Calculated properties

Q: What does DFT (r2SCAN) give for Ni6ZnGa5 (space group Cmmm)?
A: The volume is 11.9 Å³/atom.

Task: estimate the DFT (r2SCAN) result for orthorhombic Sr$_4$Pt$_3$Ag (space group Pmm2, No. 25).
Answer: volume 27.4 Å³/atom

Task: estimate the DFT (r2SCAN) result for Y3Cu4Si2 (space group P-62m).
Answer: volume 17.9 Å³/atom

Q: What does r2SCAN+rVV10 give for monoclinic Ba$_6$Sn$_7$S$_{20}$ (space group C2/c, No. 15)?
A: The volume is 27.4 Å³/atom.
Experimentally, Ba6Sn7S20 (C2/c) has a volume of 27.28 Å³/atom (293 K, diffraction).